Computed values

formula  symmetry  system  method  remark  result  measured
As3 Ca6 O2  Fmmm  -  LDA  -  average DOS within approximately ±0.4 eV of the Fermi level 0.526 states/eV per atom  -
Al2 O1 Sc6  Fm-3m  (111) surface, d_slab = 10.1 Å  r²SCAN+rVV10  -  average DOS within approximately ±0.2 eV of the Fermi level 1.177 states/eV per atom  -
As1 Mn1 Se4  P-1  -  rev-vdW-DF2  -  V/N 21.8 Å³/atom  -
Pb5 S1 Se3 Te1  Imm2  -  HSE12  -  theoretical E_g 0.86 eV  -
Sc1 Zr8  -  film, in (001) orientation,, ≈9-Å-thick layer  r2SCAN  -  average DOS within approximately ±0.2 eV of the Fermi level 1.344 states/eV per atom  -
Ag1 Au3 Bi4 Sr4  P-43m  -  AM05  -  V/N 29.9 Å³/atom  -
Cu3AgGa4O8  R-3m  -  r2SCAN  -  formation energy from the elements -1.48 eV per atom  -
Ga2 Mg1 Pt2  Cm  -  HSE06  -  V/N 16.9 Å³/atom  -
Ca2CoTeO6  P21/c  -  HSE06  -  theoretical widest gap in the density of states around E_F 3.303 eV; theoretical E_LUMO − E_HOMO 3.303 eV; maximum atom-resolved spin moment 2.698 μB  ordered moment = 2.37 μB (for Co, 2.2 K, neutron powder diffraction)
Cu2 Mg4 Y1  R-3m  -  r²SCAN+SOC  -  average DOS within approximately ±0.2 eV of the Fermi level 0.324 states/eV per atom  -
cubic copper(I) nitride  -  point defect Mg_Cu, sublattice concentration 1/24  r2SCAN  doubtful  energy of substitution -0.59 eV  -
Al1 Cl5 Y4  C2/m  (010) surface, d_slab = 7.5 Å  HISS  -  ionization potential 2.86 eV  -
Cu2 Ni1 Sn4  C2/m  (001) surface, d_slab = 15.4 Å  LDA  -  theoretical E_g 0.00 eV  -
Cd1 O3 V1  Pnma  -  PBEsol  -  maximum atom-resolved spin moment 0.741 μB  -
Ta8Pt  Fmmm  (001) surface, 6.8 Å film  r2SCAN  -  theoretical E_g 0.00 eV  -
In5 Pt1 Y3  P-62m  -  PBEsol  -  second-order elastic constant C33 128.4 GPa; second-order elastic constant C44 65.94 GPa; ν_H 0.244; polycrystalline longitudinal sound velocity 4.244 km/s; speed of sound (shear waves, polycrystal) 2.468 km/s; θ_D from the mean sound velocity 285.4 K  -